With HSE, we obtain for the (010) facet of orthorhombic BaRh2In5 (space group No. 71) (7.8-Å-thick slab) a computed energy gap of 0.00 eV.
Calculations on trigonal MgPb2S2Se (space group No. 156) with HSE yield a computed energy gap of 0.97 eV.
Calculations on the (101) facet of tetragonal Zr4CoPd (space group No. 124) (8.3-Å-thick slab) with HSE yield a computed energy gap of 0.00 eV.
Calculations on the (100) facet of monoclinic Ca3Mg2Al7 (space group No. 12) (13.8-Å-thick slab) with HSE yield a computed energy gap of 0.00 eV.
With HISS, we obtain for the (101) facet of tetragonal Y3CuZn2 (space group No. 123) (13.2-Å-thick slab) a computed energy gap of 0.00 eV.
Calculations on the (010) facet of orthorhombic Rh6NiAl5 (space group No. 65) (12.6-Å-thick slab) with HSE yield a computed energy gap of 0.00 eV.
Calculations on tetragonal MgZrSb (space group No. 129) with HSE12+SOC yield a computed energy gap of 0.00 eV.
Calculations on tetragonal La2ZnAs4 (space group No. 115) with vdW-DF yield a computed energy gap of 0.00 eV.
With HSE03, we obtain for the (100) surface of Zr3FeCu (space group C2/m) (3.9 Å film) a computed energy gap of 0.00 eV.
With HSE, we obtain for SrSb2O6 (space group C2/m) a computed energy gap of 3.64 eV. Experimentally, SrSb2O6 (P-31m) has a band gap of 5.0 eV (powder, optical).
With GGA-PBEsol, we obtain for the (010) facet of monoclinic RbBr2Cl (space group No. 8) (12.8-Å-thick slab) a computed energy gap of 2.08 eV.
Calculations on Al5InAs6 (space group P31m) with LDA yield a computed energy gap of 1.48 eV.
Calculations on the (10-10) facet of hexagonal Hf3IrAl3Si2 (space group No. 189) (22.7-Å-thick slab) with HSE yield a computed energy gap of 0.00 eV.
Calculations on the (10-10) facet of hexagonal UIrAl (space group No. 189) (11.8-Å-thick slab) with GGA-PBEsol yield a computed energy gap of 0.00 eV.
With HSE, we obtain for the (10-10) surface of Nb2FeGa3 (space group P63/mmc) (8.7 Å film) a computed energy gap of 0.00 eV.
Calculations on tetragonal Sc3Ni2Ga (space group No. 123) with HSE yield a computed energy gap of 0.00 eV.